Simulation summary

| formula | space group | case | experiment | functional | remark | result |
|---|---|---|---|---|---|---|
| Sb2O2BrI | P4mm | 2D sheet, 2-layer | - | PBE+D3(BJ) | - | electron effective mass m* 0.22 m₀ |
| MgZnSe2 | R3m | - | - | PBEsol | - | calculated widest gap in the density of states around EF 1.563 eV; calculated energy separation between the highest filled and lowest empty states 1.563 eV |
| AgBiAsCl | R3m | 2D sheet, layer count 1 | - | PBE+D3(BJ) | doubtful | conduction band minimum below the vacuum level 3.58 eV |
| h-zirconium ruthenium phosphide(10-10) | P-62m | 16.7-Å-thick slab | - | r2SCAN | - | WF 3.50 eV |
| LiCuTi4S8 | F-43m | - | - | PBE | - | ΔEf -1.28 eV atom⁻¹ |
| Pb5S3Te2(11-20) | R-3m | 8.6-Å-thick slab | - | LDA | - | ionization potential 4.76 eV |
| SiP (silicon monophosphide) | C2/m | 2D sheet, layer count 1 | bulk SiP (Cmc21): band gap 1.71 eV | rVV10 | - | calculated minimum direct band gap 1.981 eV |
| SnSiO4 | Cmmm | In_Sn center, 1 of 4 replaced | - | LAK | doubtful: it includes the strain energy of another functional's geometry | energy of substitution 2.17 eV |
| TiNbSi4(010) | Amm2 | 5.3-Å-thick slab | - | PBEsol | doubtful: it includes the strain energy of another functional's geometry | E_surf 2.27 J m⁻² |
| δ-AuSn | P63/mmc | Al substituting for Sn, 1 in 16 | - | PBEsol | doubtful | mean density of states in a window of roughly ±0.4 eV centred on EF 0.307 states/eV per atom |
| Sc2InN3(10-10) | P-3m1 | 11.2-Å-thick slab | - | r2SCAN | - | ionization potential 3.71 eV |
| ZrNiSi2 | Pmn21 | (100) surface, 5.8 Å film | - | PBEsol | - | E_surf 1.67 J m⁻² |
| Zr3Ag3Sn2 | P4mm | Al substituting for Sn (next to 8 Ag and 4 Zr), 25% Al | - | LDA | - | mean density of states in a window of roughly ±0.4 eV centred on EF 0.493 states/eV per atom |
| VGeO4(100) | Cmmm | 12.7-Å-thick slab | - | PBEsol | - | net spin moment 0.16 Bohr magnetons per atom |
| In3AlAs4(010) | Cm | 4.2-Å-thick slab | - | HSE06@PBE | - | calculated electronic band gap 2.19 eV |
| MgO (magnesia) | - | (001) thin film, slab thickness of about 10 Å | - | PBEsol | - | unit cell dimension a 2.983 Å; mean nearest-neighbour distance 2.102 Å; height difference Δz between the highest and lowest atoms 8.491 Å |
| InGaTeSe | Ima2 | - | - | B3LYP | doubtful: it includes the strain energy of another functional's geometry | ΔH_mix relative to InGaSe2 (I4/mcm) and InGaTe2 (I4/mcm) 8.830 meV atom⁻¹ |
| W2Mo2S3Se5 | P3m1 | V substituting for Mo (next to 6 Se), 1 in 6 | - | PBE+D3(BJ) | doubtful: the moment doesn't fit the electron count, so bands are partly filled on this k-mesh | net spin magnetisation per cell 0.597 μ_B; max. atomic spin moment ms 0.243 μ_B |
| tetragonal thallium indium telluride | I4/mcm | In_Tl (q = 0) center, 32-atom cell, μi = μi(pure element) | - | r2SCAN | - | E_form 0.43 eV |
| MgCdZnTe3 | P3m1 | Bi_Te center (next to 4 Cd), 1 of 18 replaced | - | PBE | doubtful: the moment doesn't fit the electron count, so bands are partly filled on this k-mesh | net spin magnetisation per cell 0.556 μ_B; max. atomic spin moment ms 0.127 μ_B |
| brannerite-type thorium titanate(010) | - | 7.6-Å-thick slab | - | HSE06 | - | conduction band minimum below the vacuum level 2.66 eV |
| alpha-Sr2VO4(001) | I4/mmm | 18.9-Å-thick slab | - | PBEsol | doubtful | WF 1.83 eV |
| KAlTe2 | I4/mcm | Si_Al center, -2% biaxial strain in the (001) plane, 1/8 doping | - | PBEsol | - | energy of substitution 1.81 eV |
| Pt (platinum) | Fm-3m | (111) slab, 6.8-Å-thick slab | Pt (Fm-3m): mean surface energy 2.28 J/m² (polycrystal) | PET-OMAD-S (machine-learned potential) | - | E_surf 1.63 J m⁻² |